{"formula": "wurtzite magnesium telluride", "case": "under biaxial strain of +1% in the (0001) plane, other dimensions fixed", "xc": "revPBE", "electron effective mass [m0]": 0.18}
{"formula": "Mg2ZnO3", "sg": "P-3m1", "case": "under biaxial strain of +2.4% in the (0001) plane, other dimensions fixed", "xc": "r2SCAN", "electron effective mass [m0]": 0.32}
{"formula": "ZnO", "sg": "P42/mnm", "lab value": "ZnO (P63mc): electron mass = 0.3 m_e", "xc": "RPBE", "electron effective mass [m0]": 0.19}
{"formula": "GeSi15", "sg": "Amm2", "xc": "optB88-vdW", "remark": "doubtful", "electron effective mass [m0]": 0.27}
{"formula": "TiGeSi2O8", "sg": "P3m1", "case": "cell parameters taken from ZrGeSi2O8", "xc": "PBEsol", "electron effective mass [m0]": 3.55}
{"formula": "MoWS4", "case": "sheet, +1.5% uniaxial strain in its plane, at right angles to a shortest lattice vector", "xc": "GFN1-xTB (tight binding)", "electron effective mass [m0]": 0.47}
{"formula": "Cd3ZnSeTe3", "sg": "R3m", "case": "under an applied pressure of 1.5 GPa", "xc": "SCAN", "electron effective mass [m0]": 0.09}
{"formula": "defect chalcopyrite zinc thiogallate", "sg": "I-4", "case": "under biaxial strain of +2% in the (001) plane, other dimensions fixed", "xc": "PBE", "electron effective mass [m0]": 0.22}
{"formula": "Ca2AuN", "sg": "Fm-3m", "case": "at 2.5 GPa", "xc": "WC", "remark": "doubtful: the gap is so narrow that the bands may be inverted", "electron effective mass [m0]": 0.14}
{"formula": "rubidium lead bromide (RbPbBr3)", "sg": "Pm-3m", "case": "cell parameters taken from RbCdBr3", "xc": "PBEsol", "remark": "doubtful: the gap is so narrow that the bands may be inverted", "electron effective mass [m0]": 0.06}
{"formula": "15R-zinc sulfide", "sg": "R3m", "lab value": "ZnS (phase not stated): electron mass = 0.27 m_e (300 K, zincblende and wurtzite not distinguished)", "xc": "mBJ", "electron effective mass [m0]": 0.27}
{"formula": "HfZr3O8", "sg": "P-4m2", "case": "+3% biaxial strain in the (001) plane", "xc": "PBEsol", "electron effective mass [m0]": 0.76}
{"formula": "AuScHf2O6", "sg": "Pmm2", "xc": "PBEsol", "electron effective mass [m0]": 0.42}
{"formula": "MgCdS2", "sg": "R-3m", "xc": "LDA", "electron effective mass [m0]": 0.27}
{"formula": "ZrSSe", "sg": "P3m1", "xc": "rev-vdW-DF2", "electron effective mass [m0]": 0.54}
{"formula": "yttrium orthoaluminate (YAlO3)", "sg": "R-3c", "xc": "PBEsol", "electron effective mass [m0]": 1.06}